Calculated properties

Q: What does PBE+D3(BJ) give for Ga8Te2Se3S3 (P3m1)?
A: The formation enthalpy is -0.52 eV atom⁻¹.

Q: What does vdW-DF-cx give for tetragonal Ag2Cd (I4/mmm) (ε_biax = -1.5% in the (001) plane) (remark: doubtful)?
A: The energy difference ΔE with respect to the unstrained lattice is 2.825 meV atom⁻¹.

Q: What does vdW-DF-C09 give for orthorhombic Ba3Al2Sn2 (Immm)?
A: The formation enthalpy is -0.65 eV atom⁻¹.

Q: What does revPBE give for ThCr2Si2-type BaPd2As2 (I4/mmm) (+1.2% biaxial strain in the (001) plane)?
A: The mean density of states in a window of roughly ±0.2 eV centred on EF is 0.427 states/eV per atom.

Q: What does GGA-PBEsol give for monoclinic PtPdTe2Se2 (Pm)?
A: The lattice parameter along the a axis is 4.907 angstrom, the b is 3.908 angstrom, the c is 6.770 angstrom, the volumetric mass density is 9.141 g cm⁻³, the mean NN distance is 2.588 angstrom and the ∠(a, c) of the conventional cell is 90.05 °.

Task: estimate the optB88-vdW result for tetragonal Hf2GeSiTe2 (P-4m2) (ε_biax = +2% in the (001) plane) (remark: doubtful).
Answer: mean density of states in a window of roughly ±0.2 eV centred on EF 0.222 states/eV per atom

Task: estimate the rev-vdW-DF2 result for NbPI (P-6m2) (at 1.5 GPa).
Answer: mean density of states in a window of roughly ±0.2 eV centred on EF 0.652 states/eV per atom

Task: estimate the r²SCAN result for GeTiO3 (Pm-3m).
Answer: V/N 11.5 Å³ per atom

Task: estimate the PBE+D3(BJ) result for Al2NP (R3m).
Answer: Hill-averaged shear modulus GH 53.26 GPa, VRH-averaged elastic modulus E 138.8 GPa, elastic stiffness coefficient c11 187.4 GPa, elastic stiffness coefficient c12 81.69 GPa, elastic stiffness coefficient c13 60.79 GPa and elastic stiffness coefficient c33 287.9 GPa

Q: What does r2SCAN+rVV10 give for rhombohedral MoSTe (R3m)?
A: The V/N is 21.4 Å³ per atom.

Task: estimate the DFT-LDA result for a nanosheet of Hf2ZrS2Se4.
Answer: electron affinity 5.38 eV

Task: estimate the PET-OMAD-S (machine-learned potential) result for orthorhombic Sn2CSi5 (Cmm2).
Answer: V/N 20.2 Å³ per atom

Measurements on unstrained CdS (P63mc) find a volume of 25.12 Å³/atom (diffraction).
Task: estimate the GGA-PBE result for hexagonal CdS (ε_biax = +2% in the (0001) plane).
Answer: V/N 26.7 Å³ per atom

Q: What does PBE+D3(BJ) give for trigonal AuBiS2 (P3m1)?
A: The mean density of states in a window of roughly ±0.2 eV centred on EF is 0.258 states/eV per atom and the Fermi velocity averaged over the Fermi surface is 4.916 10⁵ m/s.

Q: What does HSE06@PBE give for tetragonal KLaSn2O6 (P4/mmm) (+2% uniaxial deformation along [001])?
A: The calculated Eg^dir is 3.473 eV.

Q: What does MACE-MPA-0 (machine-learned potential) give for monoclinic NaLiTi2O4 (C2/m) (ε_biax = -2% in the (001) plane)?
A: The V/N is 10.0 Å³ per atom.

Task: estimate the PBE+D4 result for rhombohedral AuSbSSe (R3m).
Answer: mean density of states in a window of roughly ±0.2 eV centred on EF 0.709 states/eV per atom and Fermi velocity averaged over the Fermi surface 4.113 10⁵ m/s

Measurements on unstrained SrTiO3 (cubic perovskite, Pm-3m) find a smallest direct gap of 3.77 eV (single crystal, 300 K, spectroscopic ellipsometry).
Q: What does GGA-PBEsol give for cubic SrTiO3 (Pm-3m) (-2% uniaxial strain along [001])?
A: The calculated Eg^dir is 2.128 eV.

Q: What does GGA-PBE give for delafossite CuRhO2 (R-3m) (+2.4% biaxial strain in the (0001) plane) (remark: without LO-TO splitting)?
A: The highest Γ-point phonon frequency is 662 cm^-1.

Task: estimate the PBE0@PBE result for rhombohedral PbAl2SnO6 (R3).
Answer: calculated Eg^dir 4.280 eV

Q: What does GGA-PBEsol give for trigonal MgCdHgSe3 (P3m1)?
A: The V/N is 27.8 Å³ per atom.

Q: What does PET-OMAD-S (machine-learned potential) give for orthorhombic Ti2CdPb (Pmmm) (ε_biax = +0.75% in the (001) plane)?
A: The V/N is 19.1 Å³ per atom.

Task: estimate the MACE-MPA-0+D3(BJ) (machine-learned potential) result for tetragonal BiOBr (-0.75% uniaxial deformation along [100]).
Answer: frequency of the lowest Γ-point optical mode (negative values denote imaginary frequencies) 58.63 cm^-1

Task: estimate the rev-vdW-DF2 result for tetragonal CuInBi (I4mm).
Answer: V/N 23.0 Å³ per atom

Q: What does SevenNet-l3i5+D3(BJ) (machine-learned potential) give for orthorhombic Sn2GeSiO8 (Cmmm) (-0.75% uniaxial deformation along [010])?
A: The energy difference ΔE with respect to the unstrained lattice is 0.777 meV atom⁻¹ and the uniaxial normal stress (compression negative) is -3.196 GPa.

Task: estimate the GFN1-xTB (tight binding) result for cubic V4CN3 (Pm-3m) (pressure: 7.5 GPa).
Answer: bulk modulus 207 GPa

Q: What does SevenNet-0 (machine-learned potential) give for orthorhombic Cd3PBi (Cmme) (remark: doubtful: it relaxed to a cell whose proportions differ from the given one's by over 8%)?
A: The V/N is 26.9 Å³ per atom.

Q: What does r²SCAN give for La4Rh3 (I-43d)?
A: The calculated band gap is 0.00 eV.

Q: What does SevenNet-l3i5 (machine-learned potential) give for Pt2NCl (P42)?
A: The elastic stiffness coefficient c44 is 12.01 GPa.

Task: estimate the r²SCAN result for CaCd2 (P63/mmc).
Answer: mean density of states in a window of roughly ±0.4 eV centred on EF 0.456 states/eV per atom

Q: What does MACE-MPA-0 (machine-learned potential) give for MgTiS3 (P1)?
A: The formation enthalpy is -1.23 eV atom⁻¹.

Task: estimate the optB86b-vdW result for B2 YRh (remark: doubtful).
Answer: mean density of states in a window of roughly ±0.2 eV centred on EF 0.364 states/eV per atom and Fermi velocity averaged over the Fermi surface 3.615 10⁵ m/s